Computed values

r2SCAN predicts that a sheet of AsP has an electron affinity of 3.91 eV.

LDA predicts that Ge3 Sn1 [P3m1] (remark: doubtful) has a density of states within about 0.2 eV of the Fermi level of 0.088 states/eV per atom.

HSE06@PBE predicts that Ge1 O6 Si2 [C2] has a calculated band gap of 6.58 eV.

PBEsol gives TaVN [P4/nmm] a resistivity times mean free path, ρλ (in the basal plane) of 8.706 10⁻¹⁶ Ω m², a resistivity times mean free path, ρλ (along c) of 26.00 10⁻¹⁶ Ω m², a Poisson's ratio (Hill average) of 0.268, a longitudinal speed of sound in a polycrystal of 6.610 km/s, a transverse speed of sound in a polycrystal of 3.722 km/s and an elastic Debye temperature of 548.1 K.

revPBE predicts that Mo1 O6 W1 [P4mm] has a volume of 14.8 Å³ per atom.

PBEsol gives Pd1 Pt1 Si2 [Pmn21] ([001], [100] shear strain component = +3.38%) a mean distance to the nearest neighbour of 2.419 Å, a shortest distance from Pt to its first shell of neighbours of 2.424 Å and a longest distance from Pt to its first shell of neighbours of 2.920 Å.

LDA (VWN) gives Hf1 Nb3 Si4 [Pmmm] (under an applied pressure of 16 GPa) a density of states within about 0.2 eV of the Fermi level of 0.472 states/eV per atom.

PBE predicts that a nanosheet of Al3 Ga1 In2 S9 (remark: doubtful) has an electron affinity of 5.52 eV.

revPBE predicts that Au1 I6 Na2 Y1 [Fm-3m] has a volume of 43.5 Å³ per atom.

PBEsol predicts that Co3Sn2S2 [R-3m] (spins ferromagnetic) has a magnetic moment of 0.13 μB per atom. In the lab, Co3Sn2S2 (R-3m) shows a saturation moment per atom of 0.1243 μB (powder, magnetisation).

r2SCAN predicts that Al4 As3 P1 [Pmm2] (remark: doubtful) has a hole mass (harmonic mean over directions) of 0.292 m_e.

r2SCAN gives O10 Ta3 V1 [Amm2] (+1.6% (001) biaxial strain, out-of-plane dimension fixed) a mean distance to the nearest neighbour of 1.819 Å, a shortest distance from Ta to its first shell of neighbours of 1.851 Å and a longest distance from Ta to its first shell of neighbours of 2.034 Å.